Calculated properties

the learned potential PET-MAD, at its own relaxed structure and not DFT's gives C$_2$N$_3$NbSc$_4$ (I4mm, no. 107) an equilibrium volume predicted by a machine-learned interatomic potential of 11.50 Å³/atom, a MLFF-predicted E$_{form}$ after MLFF relaxation of -1.559 eV per atom and a machine-learned force field energy above the hull of competing phases at MLFF-optimised geometries of 51 meV/atom.
r2SCAN (Freysoldt) predicts that Ti-adjacent fourfold vacancy in the HfO$_2$ lattice at a Δμ(O) of −3 eV has an E$_{rel}$ (first electron) of 1.07 eV and a first-electron optical trap depth of 3.11 eV.
In experiments on AlSb (F-43m), the band gap is 1.6 eV. r2SCAN+D4 gives AlSb a calculated E$_g$ of 1.49 eV.
PBEsol gives bulk Si + 1 As + 2 N + 1 H (q = +1, geometry 369576) a net change in energy since the start of -0.64 eV.
HSE06+D3 predicts that HgAl2Te4 (I-42m) has a net magnetization of 0.00 μB per atom.
r2SCAN+rVV10 predicts that the (100) surface plane of Si$_4$Ta$_3$Zr$_2$ (P2$_1$/c, no. 14) has a γ$_{surf}$ of 2.24 J/m2.
PBE gives L12 LaPb$_3$ a mass per unit volume of 10.24 g cm⁻³, an energy above the convex hull of competing phases of -18 meV/atom, a crystal binding energy relative to isolated atoms of 3.71 eV per atom and a density of states at the Fermi level of 0.79 per eV per atom.
r2SCAN+rVV10 predicts that Mg$_2$PoTe (I$\bar{4}$2d, no. 122) has a heat of formation of -0.88 eV per atom.